{"compound": "ε-SnCu3 (010)", "space_group": "Cmcm, orthorhombic", "method": "DFT (r2SCAN)", "surface energy [J/m²]": 0.90}
{"compound": "Al5GaSb4As2", "space_group": "P-4m2, tetragonal", "method": "r2SCAN+rVV10", "modulus of rigidity (G) [GPa]": 36, "Young's modulus E [GPa]": 90}
{"compound": "lanthanum nickel oxide La12Ni8O27", "space_group": "Cm, monoclinic", "method": "r2SCAN+U", "magnetic moment per atom [μB per atom]": 0.00}
{"compound": "BaZnS2", "space_group": "Pnma", "method": "DFT (r2SCAN)", "calculated density [g/cm3]": 4.46, "energy above the lowest-energy combination of other phases [meV per atom]": 30, "cohesive energy [eV per atom]": 4.04}
{"compound": "bismuth aluminum telluride BiAl3Te6", "space_group": "P-31m, trigonal", "method": "DFT (r2SCAN)", "electronic part of the relative permittivity at the r²SCAN level": 9.64}
{"compound": "nickel(II) pyrovanadate (Ni2V2O7)", "space_group": "P21/c, monoclinic", "method": "hybrid DFT (HSE06)", "calculated band-gap energy [eV]": 3.69}
{"compound": "Pt5Au intermetallic", "space_group": "Pmmn, orthorhombic", "method": "DFT (r2SCAN)", "calculated density [g/cm3]": 20.73, "energy above the lowest-energy combination of other phases [meV per atom]": 22, "cohesive energy [eV per atom]": 5.28, "DOS at the Fermi level [per eV per atom]": 1.46}
{"compound": "La7Gd9Si8O40", "space_group": "P1", "method": "DFT (r2SCAN)", "calculated density [g/cm3]": 6.17, "energy above the lowest-energy combination of other phases [meV per atom]": 2, "cohesive energy [eV per atom]": 6.94}
{"compound": "copper dioxide (CuO2)", "space_group": "Pbca, orthorhombic", "experiment": "CuO2 (Fmmm): volume 18.93 Å³/atom (diffraction)", "method": "r2SCAN+U+rVV10", "volume per atom [Å3/atom]": 9.6}
{"compound": "Hf8YCaC3N7 (113)", "space_group": "P2/m, monoclinic", "method": "RPBE", "RPBE ΔE_ads(*N) [eV]": 0.09}
{"compound": "Ba31YO31N", "space_group": "P4mm", "method": "r2SCAN0", "formation energy [eV per atom]": -2.71}
{"compound": "Mo3TeS5", "space_group": "Cmc21", "system": "(100) surface", "method": "r2SCAN+rVV10", "surface energy [J/m²]": 1.52}
{"compound": "cesium lead tin oxide Cs8Pb7SnO12", "space_group": "P1, triclinic", "system": "(01-1) surface plane", "method": "DFT (r2SCAN)", "remark": "about 0.4 eV more on a face of like energy", "IE (semilocal DFT) [eV]": 3.33, "EA (semi-local DFT) [eV]": 0.75}
{"compound": "CuO4", "space_group": "Pnnm, orthorhombic", "method": "r2SCAN+U+rVV10", "calculated density [g/cm3]": 4.37, "energy above the lowest-energy combination of other phases [meV per atom]": 183}
{"compound": "Zr2GeSiAsTe", "space_group": "P4/nmm, tetragonal", "method": "DFT (r2SCAN)", "magnetic moment per atom [μB per atom]": 0.00}
{"compound": "Ni13In9 intermetallic", "space_group": "P-3m1, trigonal", "method": "DFT (r2SCAN)", "volume per atom [Å3/atom]": 14.5}
{"compound": "ordered ThCd0.5Zn0.5AsN", "space_group": "R-3m, rhombohedral", "method": "hybrid DFT (HSE06)", "calculated band-gap energy [eV]": 1.14}
{"compound": "Sc2Te", "space_group": "Pnma", "method": "DFT (r2SCAN)", "calculated density [g/cm3]": 5.08, "energy above the lowest-energy combination of other phases [meV per atom]": -7, "cohesive energy [eV per atom]": 4.37, "DOS at the Fermi level [per eV per atom]": 0.80}
{"compound": "TlNbV2O8", "space_group": "Pbcm", "method": "DFT (r2SCAN)", "magnetic moment per atom [μB per atom]": 0.00}
{"compound": "LiCuAl2S4", "space_group": "Pc", "method": "r2SCANh", "magnetic moment per atom [μB per atom]": 0.00}
{"compound": "Sn2MnS2Cl2", "space_group": "C2/m, monoclinic", "method": "hybrid DFT (HSE06)", "calculated band-gap energy [eV]": 2.45}
{"compound": "Cr5B4", "space_group": "P42/mmc", "method": "DFT (r2SCAN)", "maximum zone-center phonon frequency without the nonanalytic correction [cm⁻¹]": 855}
{"compound": "CsReO4", "space_group": "Pbcn", "system": "(001) surface", "method": "r2SCAN+rVV10", "remark": "perhaps lowered by a distortion", "surface energy [J/m²]": 0.17}
{"compound": "Be2MgTe2Se", "space_group": "P3m1, trigonal", "system": "interstitial hydrogen atom", "method": "r2SCAN+rVV10, against HSE06's band edges", "E_C − E_D [eV]": 2.28, "acceptor ionization energy ΔE_A from the valence band edge [eV]": 0.48, "deepest defect level measured from the nearest band edge [eV]": 0.48, "E_f(H_i⁺, E_F = E_VBM) [eV]": 1.45}
{"compound": "Mn2Ni3Ga", "space_group": "P63/mmc", "system": "(11-20) surface", "method": "DFT (r2SCAN)", "surface energy [J/m²]": 1.94}
{"compound": "platinum molybdenum nitride PtMo2N3", "space_group": "P-6m2, hexagonal", "system": "(11-20) surface plane", "method": "DFT (r2SCAN)", "workfunction [eV]": 4.24}
{"compound": "Ba9Sc2Hf6O23F2", "space_group": "I-4m2", "method": "DFT (r2SCAN)", "formation energy [eV per atom]": -3.63}
{"compound": "Bi2MoO6", "space_group": "P-421m", "experiment": "Bi2MoO6 (Pca21): band gap 2.7 eV (direct, approximate)", "method": "hybrid DFT (HSE06)", "calculated band-gap energy [eV]": 2.76}
{"compound": "KBa2Au4 intermetallic", "space_group": "I-42d, tetragonal", "method": "DFT (r2SCAN)", "volume per atom [Å3/atom]": 32.6}
{"compound": "W16Nb4Ta14CsS4", "space_group": "P4/mmm, tetragonal", "method": "DFT (r2SCAN)", "calculated density [g/cm3]": 14.39, "energy above the lowest-energy combination of other phases [meV per atom]": 30, "cohesive energy [eV per atom]": 7.43, "DOS at the Fermi level [per eV per atom]": 0.65}
{"compound": "ZnCuAgSiS4", "space_group": "Pc, monoclinic", "method": "hybrid DFT (HSE06)", "calculated E_g (direct) [eV]": 3.00, "calculated band-gap energy (incl. SOC) [eV]": 2.94, "calculated density [g/cm3]": 4.15, "energy above the lowest-energy combination of other phases [meV per atom]": -1}
{"compound": "Ca2Cs3Br2Cl5", "space_group": "I4/mmm, tetragonal", "method": "hybrid DFT (HSE06)", "calculated band-gap energy [eV]": 6.19}